Calculated properties

Ti<sub>13</sub>Nb<sub>2</sub>Al<sub>3</sub>Sb<sub>9</sub> [P6<sub>3</sub>/mcm] was studied in r²SCAN, where its formation energy equals -0.52 eV/atom.
Within r²SCAN, a neutral O vacancy in Ta12MoO33 [C2] (O-rich) is found to have a formation energy of 4.99 eV.
Within r²SCAN, a (011) slab of Er<sub>2</sub>RhSi<sub>3</sub> [Fddd] is found to have a work function of 3.77 eV.
Bi<sub>2</sub>TeS<sub>2</sub> [Pnma] was studied in HSE06, where its computed band gap equals 0.95 eV.
Heusler Ru<sub>2</sub>TiSn was studied in r²SCAN, where its density equals 10.02 g/cm³, its energy above competing phases equals -137 meV/atom and its cohesive energy equals 5.78 eV/atom.
GdIn<sub>17</sub>As<sub>6</sub>Se<sub>36</sub> [P1] was studied in r2SCAN+rVV10, where its density equals 5.45 g/cm³, its energy above competing phases equals 42 meV/atom and its cohesive energy equals 3.31 eV/atom.
Within DD-RSH-CAM with spin-orbit coupling, BaZrN<sub>2</sub> [Pna2<sub>1</sub>] is found to have a computed band gap of 3.40 eV. Measurements on BaZrN2 (P4/nmm) find a band gap of 1.97 eV (polycrystal, optical absorption edge).
Li<sub>3</sub>Cu(C<sub>6</sub>H<sub>4</sub>O<sub>3</sub>N)<sub>4</sub>·4H<sub>2</sub>O [P1] was studied in r2SCAN+D4, where its volume equals 9.7 Å³/atom.
A (010) slab of CsCuZrSe<sub>3</sub> [Cmcm] was studied in r²SCAN, where its ionization potential equals 1.57 eV.
Mg2Sc2SbN5 [P-1] was studied in r2SCAN+rVV10, where its density equals 5.03 g/cm³, its energy above competing phases equals 46 meV/atom and its cohesive energy equals 5.10 eV/atom.
Pd<sub>3</sub>Pt<sub>3</sub>SiSb<sub>2</sub> [P-62m] was studied in r²SCAN, where its formation energy equals -0.49 eV/atom.
Sr<sub>16</sub>Sn<sub>7</sub>PoO<sub>32</sub> [P2/m] was studied in r2SCANh, where its formation energy equals -2.57 eV/atom.
A Sb substitutional on Te in LiBa<sub>3</sub>SiTe<sub>4</sub>I<sub>3</sub> [P6<sub>3</sub>] was studied in the study of a defect (r2SCAN, along one configuration coordinate), where its defect's Huang-Rhys factor equals 15.6.
A (411) slab of VW<sub>4</sub>Ge<sub>2</sub>Si [I4/mcm] was studied in GGA-PBEsol, where its work function equals 4.47 eV.
Within r²SCAN, a neutral Sc-site vacancy in LaScCCl<sub>2</sub> [P2<sub>1</sub>/m] is found to have a change of the net moment by a vacancy of 1 μB.
The (100) surface of FeW4(N2)2(N3)22Br [P1] was studied in r2SCAN+rVV10 (remark: perhaps lowered by a distortion), where its surface energy equals 0.35 J/m2.
Within r2SCAN+rVV10, AsS<sub>3</sub> [P1] is found to have a density of 2.73 g/cm³ and a cohesive energy of 3.13 eV/atom.
Within r²SCAN, Ti12Ta6Sn5C12Sb4 [P-62m] is found to have a density of 8.32 g/cm³, an energy above competing phases of 32 meV/atom, a cohesive energy of 6.40 eV/atom and a states at Fermi level of 0.48 per eV per atom.
Rh2ZnB2 [I4/mmm] was studied in revTPSS, where its volume equals 10.7 Å³/atom.
A (113) slab of Ir<sub>7</sub>PtBe<sub>2</sub>Ga<sub>6</sub> [P4mm] was studied in r²SCAN, where its surface energy equals 1.46 J/m2.
Ca<sub>5</sub>Tb<sub>4</sub>Ge<sub>10</sub> [Cmmm] was studied in r²SCAN (remark: 4f moments left out), where its magnetic moment equals 0.00 μB/atom.
Within r2SCAN+U+rVV10, triclinic Cu1 Mg1 O10 Se3 Te1 [No. 1] is found to have an exfoliation energy of 33.9 meV/Å² and an exfoliation energy without the dispersion term of 17.5 meV/Å².
The (012) surface of GdGa18B5N24 [P1] was studied in r²SCAN (remark: may be polar), where its surface energy equals 1.63 J/m2.
Fe4Ge2B [I4/mcm] was studied in r²SCAN, where its largest atomic moment equals 2.46 μB, its magnetisation equals 1.32 T, its size of the spin polarisation at Fermi level equals 40 % and its lead of parallel spins over the best other order equals 22.7 meV per magnetic atom.